{"compound": "CaTaO3", "space_group": "Pm-3m", "method": "DFT-PBE", "mean density of states in a window of roughly ±0.2 eV centred on EF [states/eV per atom]": 0.234, "shear modulus (VRH average) [GPa]": 63.39, "E_VRH [GPa]": 171.0, "elastic stiffness c11 [GPa]": 390.3, "elastic stiffness c12 [GPa]": 87.06, "elastic stiffness c44 [GPa]": 32.10}
{"compound": "elemental tin", "space_group": "R3̄, rhombohedral", "method": "DFT (LDA)", "mean density of states in a window of roughly ±0.2 eV centred on EF [states/eV per atom]": 0.246}
{"compound": "La₂GeSiO₇", "space_group": "Cm, monoclinic", "method": "WC", "remark": "doubtful", "hole conductivity effective mass (directional harmonic mean) [m_e]": 1.512}
{"compound": "In₂GaSbN₄", "space_group": "P3m1, trigonal", "method": "MACE-MPA-0 (machine-learned potential)", "softest optical mode frequency at q = 0 (negative if unstable) [cm-1]": 40.41}
{"compound": "HfNbGe₂O₈", "space_group": "P4̄m2, tetragonal", "method": "DFT-PBE", "cell volume per atom [A^3/atom]": 10.9}
{"compound": "yttrium(III) oxide", "space_group": "P6/mmm, hexagonal", "system": "started as P-62m", "method": "SevenNet-0 (machine-learned potential)", "cell volume per atom [A^3/atom]": 18.9, "measured": "Y2O3 (Ia-3): volume = 14.90 Å³/atom (295 K, diffraction)"}
{"compound": "RuCoAl₂", "space_group": "P4/mmm, tetragonal", "method": "DFT-PBEsol", "remark": "doubtful: it includes the strain energy of another functional's geometry", "formation enthalpy [eV atom⁻¹]": -0.60}
{"compound": "Al2PAs", "space_group": "P-4m2", "method": "PET-OMAD-S (machine-learned potential)", "total energy with respect to the R3m-ordered phase [meV per atom]": -1.762}
{"compound": "Sr2ZrRuO6", "space_group": "I4/m", "system": "+2.4% uniaxial strain along [001]", "method": "DFT-r2SCAN", "magnetic moment per atom [Bohr magnetons per atom]": 0.20}
{"compound": "Ga₂AlAs₃", "space_group": "Imm2, orthorhombic", "system": "+1% biaxial strain in the (001) plane", "method": "PET-OMAD-S+D3(BJ) (machine-learned potential)", "softest optical mode frequency at q = 0 (negative if unstable) [cm-1]": 70.37}
{"compound": "MgCu₂", "space_group": "Fd3̄m, cubic", "system": "at 20 GPa", "method": "DFT-PBE", "mean density of states in a window of roughly ±0.2 eV centred on EF [states/eV per atom]": 0.407}
{"compound": "Li8S3O", "space_group": "Pm-3m", "method": "HSE06@PBE", "theoretical E_gap [eV]": 4.06}
{"compound": "Al₅PAs₄", "space_group": "Cm, monoclinic", "method": "r²SCAN+D4", "theoretical smallest direct gap [eV]": 2.294}
{"compound": "Pt5InSi", "space_group": "P4/mmm", "method": "DFT-PBE", "mean density of states in a window of roughly ±0.2 eV centred on EF [states/eV per atom]": 0.438}
{"compound": "GeSiO₄", "space_group": "Pmn2₁, orthorhombic", "system": "+2.4% biaxial strain in the (001) plane", "method": "MACE-MPA-0 (machine-learned potential)", "cell volume per atom [A^3/atom]": 9.1}
{"compound": "Ba2SrTi3O9", "space_group": "Cm", "system": "-0.5% biaxial strain in the (001) plane", "method": "DFT-r2SCAN", "unit-cell parameter a [Å]": 9.729, "unit-cell edge length b [Å]": 5.599, "cell length c [Å]": 6.903, "density [g/cm³]": 5.740, "mean nearest-neighbour distance [Å]": 2.074, "shortest Sr–neighbor distance in the first coordination shell [Å]": 2.717}